La2Zn [P4/mmm]
functional: HSE06
elastic constant C33: 44.00 GPa
elastic constant C44: 28.40 GPa
Poisson's ratio (Hill average): 0.231
longitudinal speed of sound in a polycrystal: 3.210 km/s
transverse speed of sound in a polycrystal: 1.899 km/s
elastic Debye temperature: 199.4 K

clinopyroxene MgGeO3 [C2/c]
functional: r²SCAN+D3(BJ)
mean electronic relative permittivity: 3.167
long-wavelength refractive index (mean over directions): 1.780
experiment: MgGeO3 (phase not stated): refractive index 1.759 (at 589 nm, greatest principal value)

ErIrSi3 [I4mm]
functional: LDA (VWN)
calculated band gap: 0.00 eV

Mg2SO [Cmmm]
functional: PBEsol
mean electronic relative permittivity: 3.763
long-wavelength refractive index (mean over directions): 1.940

ordered InAs0.4Sb0.6 [I-4m2]
functional: r2SCAN
formation energy: -0.28 eV per atom

B2FeIrSr [I-4m2]
functional: PBEsol
bulk modulus: 95 GPa

Nb2Pt3Ta [P4/mmm]
functional: SG4
density of states within about 0.2 eV of the Fermi level: 0.595 states/eV per atom

AlB3P2Sb2 [Cmm2]
functional: MS1
remark: doubtful: so small a gap may close between the k-points
calculated band gap: 0.06 eV

Se3Zr [P21/m]
functional: r²SCAN+D3(BJ)
lattice constant a: 5.428 Å
lattice constant b: 3.759 Å
lattice constant c: 9.478 Å
density: 5.684 g/cm³
mean distance to the nearest neighbour: 2.539 Å
β of the conventional cell: 97.47 °
experiment: a = 5.415, b = 3.753, c = 9.473 Å (295 K, powder X-ray diffraction, on the paper's own axes)

ClLiO2 [Cmcm]
functional: SevenNet-l3i5 (machine-learned potential)
formation energy: -0.70 eV per atom

CuI2Rb3 [Immm], +1.5% biaxial strain parallel to (001)
functional: PBEsol
volume: 47.5 Å³ per atom

ClK2LiO [P4/mmm]
functional: r2SCAN
volume: 21.2 Å³ per atom